Calculated properties

crystal & space group & system & theory & calculated smallest direct gap [eV] & experiment \\
\hline
monoclinic Ba$_2$BiSbO$_6$ & - & (010) surface plane, 6.0 Å film & r²SCAN & 2.850 & - \\
GaS & C2/m & sheet, 1 layer & r2SCAN+D3(BJ) & 2.943 & bulk GaS (hexagonal layered, P63/mmc): smallest direct gap = 3.1 eV \\
AlBNP & P3m1 & (11$\bar{2}$0) surface plane, 9.5 Å film & r²SCAN & 1.971 & - \\
bulk Janus 2H-MoSSe & - & nanosheet, 3 layers & DFT-LDA & 0.384 & - \\
AcCN$_2$F & P2$_1$/m & - & r2SCAN+SOC & 4.178 & - \\
In2Sb4Te9 & Cm & - & sX-LDA & 0.612 & - \\
Sr2CrN3 & P-1 & (001) surface, 6.0 Å film & HISS & 2.964 & - \\
InSbSe$_3$ & Pnma & (100) surface plane, 5.0 Å film & HISS & 1.348 & bulk InSbSe3 (Pnma): band gap = 0.92 eV (optical measurement) \\
Sr$_2$Ta$_2$O$_7$ & C2/m & (110) surface plane, 11.2 Å film & HSE & 5.472 & bulk Sr2Ta2O7 (Cmcm): band gap = 4.6 eV (powder) \\
Ti$_2$PdS$_6$ & P$\bar{1}$ & nanosheet, 3 layers & HSE12 & 1.638 & - \\
ZrMoSe$_4$ & Cm & nanosheet, 1 layer & optPBE-vdW & 0.390 & - \\
Li2CaGe & Fm-3m & - & HSE & 0.405 & - \\
KCd$_2$Zn$_2$As$_3$ & R$\bar{3}$m & (11$\bar{2}$0) surface plane, 10.5 Å film & HSE12 & 1.078 & - \\
YBiO$_4$ & C2/c & (010) surface plane, 5.5 Å film & r2SCAN+D3(BJ) & 1.869 & - \\
CaPbO$_3$ & Pnma & (100) surface plane, 5.9 Å film & HSE & 2.351 & - \\
ULa$_2$O$_6$ & P$\bar{3}$m1 & (11$\bar{2}$0) surface plane, 5.9 Å film & HISS+SOC & 4.162 & - \\